[PET-OMat-S (machine-learned potential)] Ag2AuCl3 [P-3m1]: softest optical mode frequency at q = 0 (negative if unstable) = -89.28 1/cm
[GW (G0W0 from PBE)] alpha-quartz SiO2 [P3221], +2% biaxial strain in the (0001) plane: calculated band-gap energy = 8.61 eV; vs observed: unstrained SiO2 (quartz, P3121): band gap = 9.0 eV (approximate)
[PET-OMAD-S (machine-learned potential)] Ag6InSi [P4/mmm] (remark: without LO-TO splitting): maximum zone-center phonon frequency (no LO-TO splitting) = 193 1/cm
[rev-vdW-DF2] cobalt monoboride [Pnma] (remark: doubtful): N(E) within ~0.2 eV of EF = 0.177 states/eV per atom
[PBE+U] zinc silicon nitride [P21/c], (001) plane strained biaxially by -1%: effective mass of electrons = 0.32 m₀
[PET-OMat-S (machine-learned potential)] NaSr2SiI [P4mm], [001] axis strained uniaxially by +1%: V/N = 44.4 Å³/atom
[DFT (PBE)] TiMoTe4, sheet, on the lattice of WMoTe4: work function Φ = 4.56 eV
[PBE+D3(BJ)] ordered ReS1.5Te0.5 [P3m1]: N(E) within ~0.2 eV of EF = 0.706 states/eV per atom, spin polarisation near the Fermi level = 18.87 %, max. atomic spin moment ms = 0.405 μB
[DFT (PBEsol)] orthorhombic LaScO3 [Pnma]: first-shell La bond distance (max.) = 2.875 Å
[r2SCAN meta-GGA] MnP-type cobalt monoarsenide: K0 = 171 GPa; vs observed: bulk modulus = 123 GPa (MnP-type orthorhombic, high-pressure diffraction)
[r2SCAN meta-GGA] ordered Ge0.125Si0.875 [C2/m], (010) plane strained biaxially by +1.5%: first-shell Ge bond distance (max.) = 2.426 Å, strain perpendicular to the (010) plane = -0.640 %
[HSE06 hybrid DFT] ordered Mg0.25Cd0.75F2 [Immm], at the lattice parameters of MgMn3F8: calculated minimum direct energy gap = 5.803 eV
[PBE+D3(BJ)] LiAsNF [R3m]: V/N = 12.1 Å³/atom
[DFT (PBEsol)] diindium trioxide [R3m]: calculated band-gap energy = 0.54 eV; vs observed: In2O3 (Ia-3): band gap = 2.95 eV (ceramic, diffuse reflectance)
[DFT (PBE)] Pr2Co2Pt6As [Amm2]: V/N = 18.0 Å³/atom
[DFT (PBE)] Eu2OSe [R-3m]: magnetization M = 3.49 μB/atom
[GW (G0W0 from PBE)] rubidium trifluorocadmate [Pm-3m]: calculated minimum direct energy gap = 7.389 eV
[r2SCAN meta-GGA] ordered Sn0.5Si0.5O2 [Cmmm], +4.5% [001]/[010] shear strain: hole eff. mass (directional harmonic avg.) = 1.367 m₀, E(ε) − E(0) = 5.297 meV/atom, τ_shear = 3.829 GPa
[DFT-LDA] Ni4AgCuSn2 [R-3m], (0001) plane strained biaxially by -0.8%: N(E) within ~0.2 eV of EF = 0.562 states/eV per atom
[DFT (PBEsol)] lonsdaleite-type elemental tin: V/N = 34.9 Å³/atom; vs observed: Sn (I41/amd): volume = 27.06 Å³/atom (298 K, diffraction)
[HSEsol] Pt2S3Se [P3m1]: calculated minimum direct energy gap = 1.146 eV
[DFT (PBE)] Cd2ZnS3 [I-4m2], (001) plane strained biaxially by +3%: unit cell dimension a = 4.174 Å, lattice parameter c = 16.73 Å, crystallographic density Dx = 4.404 g/cm^3, average distance from each atom to its closest neighbor = 2.487 Å, distance from cadmium to the closest atom in its first coordination shell = 2.561 Å, first-shell Cd bond distance (max.) = 2.563 Å
[vdW-DF-cx] Ca2AgGe [P4/mmm] (remark: doubtful: it includes the strain energy of another functional's geometry): E_form = -0.49 eV atom⁻¹
[RPBE] MnFeTe2 [P-3m1] (remark: doubtful): N(E) within ~0.2 eV of EF = 1.539 states/eV per atom, spin polarisation near the Fermi level = -59.44 %
[DFT (PBE)] InGa2N3 [P3m1] (remark: doubtful: it includes the strain energy of another functional's geometry): E_form = -0.16 eV atom⁻¹
[PBE0] tetragonal strontium tin oxide [I4/mcm]: calculated band-gap energy = 4.17 eV; vs observed: SrSnO3 (Pnma): band gap = 3.88 eV (powder, optical absorption edge)
[HSE06@PBE] matlockite (PbFCl): calculated minimum direct energy gap = 4.526 eV; vs observed: optical gap = 4.59 eV (single crystal, transmission edge)
[PET-OMat-S (machine-learned potential)] Li2TlIn [F-43m]: E_form = -0.17 eV atom⁻¹
[DFT (PBEsol)] ScNbSi2 [Amm2]: E_form = -0.46 eV atom⁻¹
[AM05] ordered AlP0.75As0.25 [P-4m2]: K0 = 80 GPa
[r2SCAN+rVV10] Pb2AlTaO6 [Fm-3m] (remark: without LO-TO splitting): maximum zone-center phonon frequency (no LO-TO splitting) = 843 1/cm
[DFT (PBEsol)] Ti2W5 [Fmmm], [001] axis strained uniaxially by +1.5%: first-shell W bond distance (max.) = 2.764 Å, average lateral strain = -0.425 %